Computed values

trigonal Ti4CSb2N in P-3m1, trigonal by r²SCAN → cell volume per atom 14.7 Å^3/atom
monoclinic Na2SnZrS4 in P2/m, monoclinic by BEEF-vdW → cell volume per atom 22.5 Å^3/atom
rhombohedral Al2In3P4Sb in R3m, rhombohedral by GGA-PBEsol → minimum optical phonon frequency ω_min at the Γ point (imaginary modes negative) 28.00 cm^-1
rhombohedral SrPdCu2 in R-3m, rhombohedral by r2SCAN+SOC → theoretical band gap 0.00 eV
ferroelectric LiTaO3, (10-10) in-plane biaxial strain of +0.8% by GGA-PBEsol → minimum optical phonon frequency ω_min at the Γ point (imaginary modes negative) 136.8 cm^-1, one-third of the trace of the high-frequency dielectric tensor 5.079, orientationally averaged refractive index in the long-wavelength limit 2.254; vs observed: unstrained LiTaO3 (R3c): electronic permittivity 4.527 (single crystal, along c, 300 K, polarized infrared reflectivity), refractive index 2.176 (single crystal, n0)
orthorhombic Ge2MgSe2Te in Immm, orthorhombic by HSE06 → cell volume per atom 23.4 Å^3/atom
Mg3BN3 in P4/mmm, +1% uniaxial strain along [001] by PET-OMAD-S (machine-learned potential) → energy relative to the unstrained structure 0.780 meV atom⁻¹, uniaxial stress (tension positive) 2.382 GPa
La2AsO2 in I4/mmm by GGA-PBEsol → C33 108.6 GPa, C44 16.59 GPa, Hill-averaged Poisson ratio 0.315, longitudinal acoustic velocity (polycrystalline average) 4.184 km/s, polycrystalline shear wave velocity 2.176 km/s, Θ_D (elastic) 263.8 K
orthorhombic Sc2ZrRu3Si3 in Amm2, orthorhombic by GGA-PBEsol (remark: without LO-TO splitting) → highest Γ-point phonon frequency 408 cm^-1
monoclinic Cu5In in C2/m, monoclinic, (001) in-plane biaxial strain of +1.5% by LDA → near-Fermi-level density of states (DOS, window half-width ≈ 0.2 eV) 0.292 states/eV per atom, energy relative to the unstrained structure 5.144 meV atom⁻¹, direction-averaged in-plane stress σ_ip (positive for tension) 4.131 GPa
monoclinic InAl3N2As2 in Cm, monoclinic by r²SCAN → E_f -0.54 eV per atom
tetragonal CsRbMg2As2 in P4mm, tetragonal by PET-OMAD-S (machine-learned potential) → E_f -0.68 eV per atom
rhombohedral CdAlAsSe in R3m, rhombohedral by GGA-PBEsol → polycrystalline shear modulus in the Voigt-Reuss-Hill approximation 26.06 GPa, VRH-averaged elastic modulus E 68.49 GPa, C11 99.00 GPa, C12 41.46 GPa, C13 39.00 GPa
trigonal ZrSn3SSe7 in P3m1, trigonal by rVV10 → minimum optical phonon frequency ω_min at the Γ point (imaginary modes negative) 16.22 cm^-1
zinc-blende CdSe in F-43m, cubic by GGA-PBEsol → E_f -0.56 eV per atom; vs observed: CdSe (α (hexagonal), P63mc): formation enthalpy -136 kJ/mol (298 K)
monoclinic RaBaSrSe3 in C2/m, monoclinic by PET-MAD-S 1.6 (machine-learned potential) → E_f -2.32 eV per atom
tetragonal Sr4SbBiO in I4mm, tetragonal by HSE06 → theoretical lowest direct bandgap 1.673 eV, directionally averaged hole effective mass (harmonic mean) 0.266 m_e, polycrystalline shear modulus in the Voigt-Reuss-Hill approximation 27.33 GPa, VRH-averaged elastic modulus E 66.41 GPa, C11 84.07 GPa, C12 22.57 GPa
hexagonal BI3 in P63/m, hexagonal, 8 GPa by LDA → cell volume per atom 25.6 Å^3/atom; vs observed: BI3 (P63/m) at ambient pressure: volume 38.96 Å³/atom (diffraction)
ZrSn2S2Se4 in P3m1, +2.4% uniaxial strain along [0001] by MACE-MPA-0+D3(BJ) (machine-learned potential) → energy relative to the unstrained structure 1.303 meV atom⁻¹, uniaxial stress (tension positive) 0.701 GPa
MgGe2 in R-3m by r²SCAN → near-Fermi-level density of states (DOS, window half-width ≈ 0.2 eV) 0.235 states/eV per atom, average electron speed at the Fermi level 7.512 10⁵ m/s, Drude plasma energy ħω_p averaged over directions 4.357 eV, intraband plasma frequency ω_p (E ∥ ab) 3.720 eV, intraband plasma frequency ω_p (E ∥ c) 5.411 eV, ρ × λ (directional average) 21.18 10⁻¹⁶ Ω m²
Cs4Cu3Ag in Pmm2 by GGA-PBEsol (remark: without LO-TO splitting) → highest Γ-point phonon frequency 222 cm^-1
Zr2Ti2PdPt3Si4 in Fmm2 by GGA-PBEsol → E_f -0.94 eV per atom
tetragonal Sc4RuAg3 in P4/mmm, tetragonal by r2SCAN+SOC → near-Fermi-level density of states (DOS, window half-width ≈ 0.2 eV) 0.663 states/eV per atom
monoclinic Y2Zn3Al in Cm, monoclinic by HSE06 → near-Fermi-level density of states (DOS, window half-width ≈ 0.2 eV) 0.424 states/eV per atom
orthorhombic TaMo3 in Immm, orthorhombic by HSE06 → near-Fermi-level density of states (DOS, window half-width ≈ 0.4 eV) 0.401 states/eV per atom
monoclinic Tl2InH3F6 in C2/m, monoclinic by HISS (remark: doubtful: it includes the strain energy of another functional's geometry) → alloy formation enthalpy from the R-3m parent compounds TlHF2 and InHF2 -0.097 meV atom⁻¹
tetragonal Cs2ZnGeTe4 in I-42m, tetragonal by HLE17 → electron effective mass m* 0.63 m_e
triclinic RbTlSiSe3 in P1, triclinic by MACE-MPA-0 (machine-learned potential) → Θ_D (elastic) 87.70 K
trigonal HfTi2Pt9 in P-3m1, trigonal by HSE06 → E_f -1.09 eV per atom
CuPt-type InAlP2 by r²SCAN → minimum optical phonon frequency ω_min at the Γ point (imaginary modes negative) 82.70 cm^-1, directionally averaged lattice thermal conductivity κ_L at room temperature 42.29 W/mK, 300 K lattice thermal conductivity (LTC) transverse to the c axis 47.99 W/mK, lattice contribution to the c-axis thermal conductivity at room temperature 30.89 W/mK, direction-averaged lattice contribution to the thermal conductivity at room temperature with every element isotopically pure 42.49 W/mK
cubic SrScIr4 in F-43m, cubic, with the lattice vectors of SrYIr4 by r²SCAN → minimum optical phonon frequency ω_min at the Γ point (imaginary modes negative) 38.88 cm^-1
tetragonal Ag2Au in I4/mmm, tetragonal, (001) in-plane biaxial strain of +2% by SCAN → cell volume per atom 17.1 Å^3/atom